Calculated properties

InFe3O6 (R3), +1.5% biaxial strain in the (0001) plane | LDA | highest spin moment of any atom 3.792 μB
La2RuScO6 (P4/mmm, no. 123) | PET-OMat-S (machine-learned potential) | cell volume per atom 13.0 Å³/atom
NbP (niobium phosphide) (I41md, no. 109), -0.8% biaxial strain in the (001) plane | PET-OMAD-S (machine-learned potential) (remark: without LO-TO splitting) | maximum zone-center phonon frequency (no LO-TO splitting) 380 cm⁻¹; vs measured: unstrained NbP (non-centrosymmetric body-centred tetragonal (NbAs type), I41md): highest zone-centre phonon = 389.2 cm⁻¹ (single crystal, 300 K, polarized micro-Raman)
ordered Cs0.5Rb0.5Br (P-3m1, no. 164) | PBEsol (remark: without LO-TO splitting) | maximum zone-center phonon frequency (no LO-TO splitting) 90 cm⁻¹
AuInGa4Se8 (F-43m, no. 216) | PBEsol | ρ 6.322 g/cm3 | mean nearest-neighbour distance 2.563 angstrom | lattice parameter along the a axis 10.87 angstrom | average Ga-site bond length (6 nearest neighbors) 2.602 angstrom
TiMoN2 (P-3m1, no. 164) | PBE | lattice parameter along the a axis 2.864 angstrom | unit-cell parameter c 5.568 angstrom | ρ 7.212 g/cm3 | mean nearest-neighbour distance 2.146 angstrom | shortest center-to-vertex distance in the Ti coordination polyhedron 2.131 angstrom | longest Ti bond length in the first coordination shell 2.131 angstrom
HgCl (I4/mmm) | LDA | cell volume per atom 25.0 Å³/atom; vs measured: volume = 27.35 Å³/atom (diffraction)
NaAlSi (P4/nmm, no. 129), +0.75% biaxial strain in the (001) plane | PBEsol | lattice parameter along the a axis 4.133 angstrom | unit-cell parameter c 7.264 angstrom | ρ 2.089 g/cm3 | mean nearest-neighbour distance 2.746 angstrom | shortest center-to-vertex distance in the Na coordination polyhedron 3.105 angstrom | longest Na bond length in the first coordination shell 3.535 angstrom; vs measured: unstrained NaAlSi (anti-PbFCl type, tetragonal, P4/nmm): a = 4.122, c = 7.363 Å (XRD)